## (0 1 0)-oriented Co2NiSi2Ti surface [P2_1/m], 3.6 Å slab
DFT (r2SCAN) results
mean distance to the nearest neighbour: 2.236 Å
distance between the film's outermost nuclei: 2.046 Å
shortest distance between two atoms: 2.168 Å

## (1 0 0)-oriented CoNiRu surface [I4mm], 10.2 Å slab
DFT (r2SCAN) results
mean distance to the nearest neighbour: 2.442 Å
distance between the film's outermost nuclei: 8.854 Å
shortest distance between two atoms: 2.328 Å

## CoGaRhZn [F-43m], neutral point defect Rh_Co, 32-atom host supercell
r2SCAN+rVV10 results
density of states within about 0.4 eV of the Fermi level: 0.436 states/eV per atom

## AlGaScZn [Pmmm], neutral point defect Sc_Al, 32-atom host supercell
DFT (r2SCAN) results
density of states within about 0.4 eV of the Fermi level: 0.353 states/eV per atom

## Ni3PdCu [Cmcm]
DFT (r2SCAN) results
magnetic moment: 0.48 μB/atom

## Bi2Se2Te [Cm]
SevenNet-0+D3(BJ) (machine-learned potential) results
bulk modulus: 41 GPa

## (11-20)-oriented AlCu2Ni surface [R3m], 3.9 Å slab
HISS results
density of states within about 0.2 eV of the Fermi level: 0.354 states/eV per atom

## P12Ru4Th [Im-3], neutral point defect V_P, 34-atom cell, chemical potentials of the pure elements
PET-MAD-S 1.6+D3(BJ) (machine-learned potential) results
formation energy: 3.27 eV

## (1 0 0)-oriented ordered Cs0.5Rb0.5BrF surface [I4mm], 10.4 Å slab
hybrid DFT (HSE06) results
computed smallest direct gap: 3.389 eV

## magnesium monoxide (MgO), point defect As_Mg, 1 of 27 replaced
AM05 results
computed widest gap near the Fermi level: 3.469 eV
computed gap between filled and empty levels: 0.000 eV
observed: undoped MgO (Fm-3m): band gap 7.8 eV

## RbMnO4 [Pnma], (001) surface, 7.6 Å film
optPBE-vdW results
ionization potential: 7.65 eV

## Cr4HfNb [F-43m]
vdW-DF2 results
density of states within about 0.4 eV of the Fermi level: 0.910 states/eV per atom

## vacancy-ordered double perovskite K2TiCl6 [Fm-3m]
hybrid DFT (HSE06) results
computed band gap: 3.52 eV

## (1 1 0)-oriented CoRuTaZn surface [F-43m], 16.9 Å slab
BLYP results
density of states within about 0.2 eV of the Fermi level: 0.455 states/eV per atom

## (11-20)-oriented CMo2Ta surface [P6_3/mmc], 4.5 Å slab
HSE03 results
computed band gap: 0.00 eV

## (1 0 0)-oriented Pb4SSe4Sn surface [I4/m], 9.5 Å slab
hybrid DFT (HSE06) results
ionization potential: 4.82 eV

## Pb3S2Se [C2/c]
DFT (PBEsol) results
formation energy: -0.55 eV/atom

## Fe3Pt2Ni [P4/mmm]
DFT (r2SCAN) results
density of states within about 0.2 eV of the Fermi level: 0.686 states/eV per atom
spin polarisation near the Fermi level: -59.53 %
largest spin moment on one atom: 3.248 μB

## BPt2Rh4Sc2 [I4/mmm], point defect Al_B, 1 of 4 replaced
DFT (r2SCAN) results
substitution energy: 2.11 eV

## Bi3Mg8Pt2 [Cmmm]
hybrid DFT (HSE06) results
density of states within about 0.4 eV of the Fermi level: 0.250 states/eV per atom

## Ag3Ni3Sn2 [Pmm2], neutral point defect Ni_Sn (site 2 of 2), 32-atom host supercell
DFT (PBEsol) results
density of states within about 0.4 eV of the Fermi level: 0.714 states/eV per atom

## potassium metatantalate (KTaO3) [R-3], neutral point defect V_K, 40-atom cell, chemical potentials of the pure elements
DFT (r2SCAN) results
formation energy: 5.16 eV

## PdSi2Zr2 [Immm]
DFT (PBEsol) results
density of states within about 0.4 eV of the Fermi level: 0.599 states/eV per atom

## Ca2MgNi2O6 [Amm2]
hybrid DFT (HSE06) results
magnetic moment: 0.18 μB/atom

## Ge2Si2TaTi3 [Pmm2], neutral point defect Ta_Ge (site 1 of 2), 32-atom host supercell
DFT (PBEsol) results
density of states within about 0.4 eV of the Fermi level: 0.657 states/eV per atom

## Cu4InPb5Ti6 [Amm2]
PET-OMat-S (machine-learned potential) results
formation energy: 0.05 eV/atom

## Cs2NiP2S6 [P2_1/c], neutral point defect V_P, 44-atom cell, chemical potentials of the pure elements
PET-OMat-S (machine-learned potential) results
formation energy: 2.00 eV

## MoN2Na4O2 [P-1]
r2SCANh results
computed widest gap near the Fermi level: 3.381 eV
computed gap between filled and empty levels: 3.381 eV

## AlMg2S8Ti3 [R-3m], neutral point defect Mg_Ti, 28-atom host supercell
PBEsol+DMFT results
largest lasting moment of a d shell in the paramagnet: 0.558 μB
largest instantaneous moment of a d shell: 1.508 μB

## F5MnRb2 [P4/mmm], point defect Co_Mn, 1 of 4 replaced
DFT (PBEsol) results
remark: doubtful: the moment doesn't fit the electron count, so bands are partly filled on this k-mesh
net spin moment of the cell: 0.710 μB
largest spin moment on one atom: 3.258 μB

## (0 1 0)-oriented Al2As3In surface [Cc], 12.3 Å slab
HSE03 results
ionization potential: 5.50 eV

## CrRh4 [I4/m]
BLYP results
magnetic moment: 0.30 μB/atom